Computed values

With r2SCAN+rVV10, we obtain for Sn(SCN)2 (P-1) (remark: without LO-TO splitting) a top zone-centre optical mode of 2146 cm-1.

With r²SCAN, we obtain for Ca2InNbO6 (P21/c) (remark: without LO-TO splitting) a top zone-centre optical mode of 774 cm-1.

In experiments on MoSe2 (bilayer, P63/mmc), the highest zone-centre phonon is 354 cm⁻¹ (few layers, 2 layers, 4 K, near-resonant Raman). Calculations on MoSe2 (P63/mmc) with HSE06+D3 (remark: without LO-TO splitting) yield a top zone-centre optical mode of 378 cm-1.

With r²SCAN, we obtain for Ruddlesden–Popper Li2SrTa2O7 (I4/mmm) (remark: without LO-TO splitting) a top zone-centre optical mode of 788 cm-1.